Computed values

When ZrVGe (space group P4/nmm) is calculated with r²SCAN, the unit cell dimension a is 3.714 angstrom, the cell length c is 7.328 angstrom, the calculated density is 7.057 g cm⁻³, the ⟨d_NN⟩ is 2.646 angstrom and the average bond length from Zr to its 5 closest atoms is 2.781 angstrom.

When magnesium zinc oxide (MgZn2O3) (space group #156) is calculated with r²SCAN, the unit cell dimension a is 3.227 angstrom, the cell length c is 7.875 angstrom, the calculated density is 4.747 g cm⁻³ and the ⟨d_NN⟩ is 1.969 angstrom.

When AgBrCl (space group #11) ([010] axis strained uniaxially by -1%) is calculated with r2SCAN+D3(BJ), the unit cell dimension a is 6.750 angstrom, the lattice parameter b is 3.616 angstrom, the cell length c is 6.975 angstrom, the calculated density is 4.827 g cm⁻³, the ⟨d_NN⟩ is 2.512 angstrom and the distance from chlorine to the closest atom in its first coordination shell is 2.476 angstrom.

When Ca4Cu3AuGa2 intermetallic (space group #8) (+1% biaxial strain parallel to (001)) is calculated with r²SCAN, the unit cell dimension a is 7.014 angstrom, the lattice parameter b is 9.059 angstrom, the cell length c is 6.936 angstrom, the calculated density is 5.325 g cm⁻³, the ⟨d_NN⟩ is 2.746 angstrom and the distance from gold to the closest atom in its first coordination shell is 2.658 angstrom.

We ran r²SCAN on ordered In0.2Al0.8P0.8As0.2 (space group #160) ([1-100] axis strained uniaxially by -2%) and found that its unit cell dimension a is 3.908 angstrom, its cell length c is 48.73 angstrom, its calculated density is 3.216 g cm⁻³, its ⟨d_NN⟩ is 2.387 angstrom, its distance from indium to the closest atom in its first coordination shell is 2.481 angstrom and its distance from In to its farthest first-shell neighbor is 2.551 angstrom.

When palladium platinum silicide (PdPt7Si4) (space group #121) is calculated with GGA-PBEsol, the unit cell dimension a is 5.558 angstrom, the cell length c is 11.86 angstrom, the calculated density is 14.37 g cm⁻³ and the ⟨d_NN⟩ is 2.459 angstrom.

Experimentally, MoSe2 (R3m) has a = 3.296 Å (3R). Experimentally, MoSe2 (hexagonal, P63/mmc) has a density of 6.9 g/cm³ (298 K). We ran r2SCAN+D3(BJ) on 3R-molybdenum(IV) selenide (space group #160) and found that its unit cell dimension a is 3.305 angstrom, its cell length c is 19.45 angstrom, its calculated density is 6.871 g cm⁻³, its ⟨d_NN⟩ is 2.526 angstrom, its distance from molybdenum to the closest atom in its first coordination shell is 2.526 angstrom and its distance from Mo to its farthest first-shell neighbor is 2.527 angstrom.

We ran r²SCAN on AlB3N3P (space group #8) and found that its unit cell dimension a is 12.28 angstrom, its lattice parameter b is 2.791 angstrom, its cell length c is 4.871 angstrom, its calculated density is 2.772 g cm⁻³, its ⟨d_NN⟩ is 1.573 angstrom and its interaxial angle β in the conventional cell is 108.1 deg.

We ran HSE on Ba2AgAuO4 (space group C2/m) and found that its unit cell dimension a is 7.317 angstrom, its lattice parameter b is 10.18 angstrom, its cell length c is 3.847 angstrom, its calculated density is 7.455 g cm⁻³, its ⟨d_NN⟩ is 2.181 angstrom and its interaxial angle β in the conventional cell is 90.18 deg.

When LaPbO2Cl (space group P21/m) is calculated with HSE, the unit cell dimension a is 6.996 angstrom, the lattice parameter b is 4.101 angstrom, the cell length c is 8.359 angstrom, the calculated density is 6.003 g cm⁻³, the ⟨d_NN⟩ is 2.466 angstrom and the interaxial angle β in the conventional cell is 107.4 deg.

We ran GGA-PBEsol on BaCaSb (space group P4/nmm) and found that its unit cell dimension a is 4.927 angstrom, its cell length c is 8.802 angstrom, its calculated density is 4.650 g cm⁻³, its ⟨d_NN⟩ is 3.325 angstrom and its average bond length from Ca to its 8 closest atoms is 3.344 angstrom.

We ran r²SCAN on Al2Ga4AsSb5 (space group #156) and found that its unit cell dimension a is 4.298 angstrom, its cell length c is 21.04 angstrom, its calculated density is 5.014 g cm⁻³ and its ⟨d_NN⟩ is 2.608 angstrom.

In experiments on unstrained TaSe2 (2H, P63/mmc), a = 3.437 Å and the density is 8.66 g/cm³. We ran r2SCAN+D3(BJ) on 2H-tantalum(IV) selenide (space group #194) ([1-100] axis strained uniaxially by +1.6%) and found that its unit cell dimension a is 3.485 angstrom, its cell length c is 12.96 angstrom, its calculated density is 8.350 g cm⁻³, its ⟨d_NN⟩ is 2.591 angstrom, its distance from selenium to the closest atom in its first coordination shell is 2.591 angstrom and its distance from Se to its farthest first-shell neighbor is 2.606 angstrom.

We ran r²SCAN on calcium yttrium sulfide (Ca2YS3) (space group #164) ([0001] axis strained uniaxially by -1.5%) and found that its unit cell dimension a is 3.978 angstrom, its cell length c is 9.665 angstrom, its calculated density is 3.325 g cm⁻³, its ⟨d_NN⟩ is 2.795 angstrom, its distance from sulfur to the closest atom in its first coordination shell is 2.783 angstrom and its distance from S to its farthest first-shell neighbor is 2.826 angstrom.

In the lab, HfSi (Pnma) shows a = 6.889, b = 3.772, c = 5.223 Å (diffraction, on the paper's own axes) and a density of 10.27 g/cm³ (FeB type). When FeB-type HfSi (space group Pnma) is calculated with r²SCAN, the unit cell dimension a is 6.864 angstrom, the lattice parameter b is 3.774 angstrom, the cell length c is 5.226 angstrom, the calculated density is 10.14 g cm⁻³, the ⟨d_NN⟩ is 2.578 angstrom and the distance from silicon to the closest atom in its first coordination shell is 2.454 angstrom.

In experiments on unstrained BaO2 (I4/mmm), a = 3.811, c = 6.822 Å (diffraction). In experiments on unstrained BaO2 (tetragonal, I4/mmm), the density is 5.43 g/cm³. When CaC2-type barium dioxide ([110] axis strained uniaxially by +0.75%) is calculated with HSE, the unit cell dimension a is 3.814 angstrom, the calculated density is 5.645 g cm⁻³, the ⟨d_NN⟩ is 1.876 angstrom, the distance from oxygen to the closest atom in its first coordination shell is 1.468 angstrom, the distance from O to its farthest first-shell neighbor is 1.468 angstrom and the mean transverse normal strain is -0.176 %.